{"formula": "BiYO4", "sg": "P2/c", "xc": "r²SCAN+D3(BJ)", "formation energy [eV/atom]": -2.26}
{"formula": "kutnohorite MnCaC2O6", "case": "iron substituting for manganese, 1 in 4", "xc": "PBEsol", "net spin moment of the cell [μB]": 19, "largest spin moment on one atom [μB]": 4.477}
{"formula": "PbCdI4", "sg": "C2/m", "case": "sheet, 1 layer", "xc": "r²SCAN+D3(BJ)", "electron affinity [eV]": 3.71}
{"formula": "Ga2AuAgSe4", "sg": "I-4", "case": "tin substituting for gallium (site 1 of 2), 1 in 10", "xc": "r2SCAN", "substitution energy [eV]": 1.50}
{"formula": "AlB2-type ZrB2", "case": "zinc substituting for zirconium, 1 in 8", "xc": "HSE06", "density of states within about 0.4 eV of the Fermi level [states/eV per atom]": 0.109}
{"formula": "RbCsBr2F2", "sg": "I4mm", "case": "(110) surface plane, 11.8 Å film", "xc": "MS0", "remark": "doubtful: it includes the strain energy of another functional's geometry", "surface energy [J/m2]": 0.09}
{"formula": "NbHf2CN2", "sg": "I4mm", "case": "(110) surface plane, 11.2 Å film", "xc": "r2SCAN", "work function [eV]": 2.73}
{"formula": "La3Pt8Ni", "sg": "R-3m", "case": "Y substituting for La (20-fold site), 1 in 12", "xc": "r2SCAN", "lattice constant a [Å]": 5.448, "lattice constant c [Å]": 26.34, "mean distance from the doped site to its 20 nearest neighbours [Å]": 3.422, "change in volume per atom [%]": -0.370}
{"formula": "tetragonal AlPt3", "sg": "P4/mbm", "case": "iron substituting for aluminum, 1 in 8", "xc": "r²SCAN+rVV10", "remark": "doubtful: it includes the strain energy of another functional's geometry", "substitution energy [eV]": 1.96}
{"formula": "Pt4BaSi4", "case": "(100) thin film, about 13 Å thick (on the ordered crystal's own axes), with Pd for the outermost Pt", "xc": "HISS+SOC", "calculated band gap [eV]": 0.00}
{"formula": "ScCoAl5", "sg": "P4/mmm", "case": "neutral Al vacancy (12-fold site), 28-atom cell", "xc": "HSE06", "density of states within about 0.4 eV of the Fermi level [states/eV per atom]": 0.293}
{"formula": "Al7NiTi4", "sg": "Immm", "xc": "PBEsol", "bulk modulus [GPa]": 123}
{"formula": "hexagonal C40 TiSi2", "case": "tantalum substituting for titanium, 16.7% Ta", "xc": "LDA", "density of states within about 0.4 eV of the Fermi level [states/eV per atom]": 0.363}
{"formula": "SnSrRb2Te4", "sg": "I-42m", "case": "(001) surface plane, 8.0 Å film", "xc": "HSE06", "calculated band gap [eV]": 1.83}
{"formula": "Zn3Mg5Se8", "sg": "Cmm2", "case": "bismuth substituting for zinc (site 2 of 2), 1 in 6", "xc": "r2SCAN", "net spin moment of the cell [μB]": 1.001, "largest spin moment on one atom [μB]": 0.313}
{"formula": "MoTaS4", "sg": "R3m", "case": "antimony substituting for tantalum, 1 in 4", "xc": "r2SCAN", "remark": "doubtful", "density of states within about 0.4 eV of the Fermi level [states/eV per atom]": 0.228}
{"formula": "GaHfSc2", "case": "(110) thin film, about 9 Å thick (on the ordered crystal's own axes), with Pb for the outermost Ga", "xc": "PBEsol", "mean distance to the nearest neighbour [Å]": 2.919, "height between the outermost atoms [Å]": 7.963, "distance from a replaced site to the nearest atom of the rest of the film [Å]": 2.949}
{"formula": "Bi2RuNaO6", "sg": "P2_1/c", "case": "(001) surface plane, 8.0 Å film", "xc": "r2SCAN", "remark": "not the ground state", "electron affinity [eV]": 3.86}
{"formula": "GaZn2La3", "sg": "Cmmm", "case": "(100) surface plane, 7.8 Å film", "xc": "r2SCAN", "mean distance to the nearest neighbour [Å]": 3.168, "distance between the film's outermost nuclei [Å]": 5.211, "shortest distance between two atoms [Å]": 3.141}
{"formula": "Sn2Sr3O7", "sg": "Cmcm", "case": "silver substituting for strontium (8-fold site), 1 in 6", "xc": "r²SCAN+rVV10", "net spin moment of the cell [μB]": 1, "largest spin moment on one atom [μB]": 0.319}
{"formula": "A15 Ta3Au", "sg": "Pm-3n", "case": "V substituting for Au, 1 in 8", "xc": "r2SCAN", "substitution energy [eV]": -0.86}
{"formula": "alpha-Nb2C", "sg": "Pnma", "case": "scandium substituting for niobium (site 2 of 2), 1 in 16", "xc": "r2SCAN", "lattice constant a [Å]": 10.94, "lattice constant b [Å]": 3.126, "lattice constant c [Å]": 4.983, "mean distance from the doped site to its 3 nearest neighbours [Å]": 2.261, "change in volume per atom [%]": 0.872}
{"formula": "InB4Sb5", "sg": "Cm", "case": "neutral Li interstitial, 30-atom cell", "xc": "r2SCAN", "density of states within about 0.4 eV of the Fermi level [states/eV per atom]": 0.184}
{"formula": "Ga3InK4S8", "sg": "P1", "xc": "PBEsol", "volume [Å³/atom]": 26.0}
{"formula": "CdZn3Ge4N8", "sg": "P1", "xc": "r2SCAN", "volume [Å³/atom]": 11.8}
{"formula": "Nb5Si3", "sg": "P6_3/mcm", "case": "antimony substituting for silicon, 1 in 12", "xc": "r²SCAN+SOC", "density of states within about 0.4 eV of the Fermi level [states/eV per atom]": 0.567}
{"formula": "MgAg12Sn3", "sg": "P4/mmm", "case": "neutral Ag vacancy (site 4 of 5), 32-atom cell", "xc": "r2SCAN", "density of states within about 0.4 eV of the Fermi level [states/eV per atom]": 0.317}
{"formula": "PbSb2O6-type MnSb2O6", "xc": "GAM", "largest spin moment on one atom [μB]": 4.625, "expt.": "MnSb2O6 (P321): ordered moment 4.12 μB (for Mn, 6 K, neutron powder diffraction)"}
{"formula": "Mo3Se2S2Te2", "sg": "Cm", "xc": "LDA", "volume [Å³/atom]": 20.4}
{"formula": "Cd2MgSe3", "sg": "Imm2", "case": "(010) surface plane, 6.4 Å film", "xc": "HSE06", "surface energy [J/m2]": 0.36}
{"formula": "PdPtZr6", "sg": "I4/mmm", "case": "(100) surface plane, 7.0 Å film", "xc": "HSE06", "density of states within about 0.2 eV of the Fermi level [states/eV per atom]": 1.012}
{"formula": "BSb", "sg": "P4_2/mnm", "xc": "PET-OMat-S (machine-learned potential)", "volume [Å³/atom]": 19.4}